Calculated properties

Li3POSe3 (Cm, no. 8) | HSE06 | computed energy gap: 3.18 eV
CdPb2SnTe4 (P2/m) | TASK | computed energy gap: 0.00 eV
SrCuSeF (P4/nmm, no. 129), [110] axis strained by +2%, remaining dimensions unchanged | HISS | computed energy gap: 2.85 eV; vs measured: SrCuSeF (P4/nmm): band gap 2.8 eV (film, UV-vis-NIR optical transmission)
RbTaSCl4 (C2, no. 5), -1% biaxial strain parallel to (010) | r²SCAN50 | computed energy gap: 6.23 eV
K4Na2PSb (P-6m2, no. 187) | HSE06 | computed energy gap: 0.81 eV
RbPbSbCl6 (P312), at 1 GPa | PBEsol | computed energy gap: 2.88 eV
CdSiSb2 (I-42d) | HSE06 | computed energy gap: 0.82 eV
CaOs2Al3 (P4/mmm, no. 123) | HSE06 | computed energy gap: 0.00 eV
Cu2ZnY2Se5 (Cm), on the lattice of Cu2ZnIn2Se5 | r²SCANh | computed energy gap: 1.59 eV
CoBi2O6 (P-31m, no. 162), +0.8% [0001] uniaxial strain | PBEsol+DMFT | computed energy gap: 0.32 eV
PdSi (P213), on the lattice of PdGa | rSCAN | computed energy gap: 0.00 eV; vs measured: unstrained PdSi (B31, Pnma): band gap 0 eV (a metal, no gap)
Co3CuAl2 (P4mm, no. 99), +1.5% biaxial strain parallel to (001) | HSE06 | computed energy gap: 0.00 eV